Crystal & Space group & System & Functional & Remark & Computed smallest direct gap [eV] & measured \\
\hline
LiCuGa2Se4 & I-42m & on the lattice of LiCuAl2Se4 & r2SCAN meta-GGA & - & 0.936 & - \\
Ba2HfOS3 & Immm & - & DD-PBE0 & - & 2.899 & - \\
Na$_3$H$_2$F & P$\bar{3}$m1 & - & HSE06 hybrid DFT & - & 5.930 & - \\
CsSrInI$_6$ & P312 & - & LC-ωPBE+SOC & - & 7.276 & - \\
Al2PSb & Pmc21 & at 6 GPa & DD-RSH-CAM & - & 1.357 & - \\
CaZrO$_3$ & R$\bar{3}$c & - & HSE06 hybrid DFT & doubtful: two programs disagree under PBEsol & 5.563 & - \\
LiGaC & F$\bar{4}$3m & on the lattice of LiAlC & mTASK & - & 2.669 & - \\
Mg$_2$CuGaTe$_4$ & I$\bar{4}$2m & - & HSE06 hybrid DFT & - & 1.890 & - \\
Cs$_2$TeO$_4$ & I4/mmm & - & LAK & - & 2.799 & - \\
ordered MgSe$_{0.5}$Te$_{0.5}$ & I$\bar{4}$2d & +0.75% biaxial strain in the (100) plane & HSE06 hybrid DFT & - & 3.207 & - \\
SrCaW2O8 & I-4 & - & DD-r2SCANH & - & 7.287 & - \\
Mg$_2$OS & Pmmn & +0.8% biaxial strain in the (001) plane & HSE06 hybrid DFT & - & 4.388 & - \\
Ba2ZrSnO6 & Fm-3m & at 2 GPa & DFT (PBEsol) & - & 4.301 & BaZr0.5Sn0.5O3 (alloy, Pm-3m) at ambient pressure: band gap 4.2 eV (UV-vis diffuse reflectance at room temperature) \\
BaGeAs2O8 & C2/m & -0.5% biaxial strain in the (001) plane & r2SCAN meta-GGA & - & 3.951 & - \\
KIrS$_2$ & R3m & +3% uniaxial strain along [0001], other dimensions held & evGW@r2SCAN & - & 2.373 & - \\
SrAg$_2$PbCl$_6$ & R$\bar{3}$ & - & HSE06 hybrid DFT & - & 4.899 & - \\
AlAsO4 & Cmcm & - & HSE06 hybrid DFT & - & 5.073 & - \\
Ag$_2$ZnGeTe$_4$ & I$\bar{4}$ & - & HSE06 hybrid DFT & - & 0.875 & - \\
Zr3P2O3 & Cmcm & - & B3PW91 & - & 1.581 & - \\
Si$_2$Ge$_3$C & Imm2 & - & HSE06 hybrid DFT & doubtful & 0.643 & - \\
monoclinic BaCO$_3$ & - & - & HSE06 hybrid DFT & - & 6.439 & - \\
ordered Mg$_{0.75}$Hg$_{0.25}$S & P$\bar{4}$3m & - & DD-r2SCANH+SOC & - & 3.665 & - \\
MgMoN2 & P63/mmc & - & optB88-vdW+SOC & - & 1.578 & - \\
Sn2GeSTe2 & P3m1 & at 4 GPa & TASK & - & 0.424 & - \\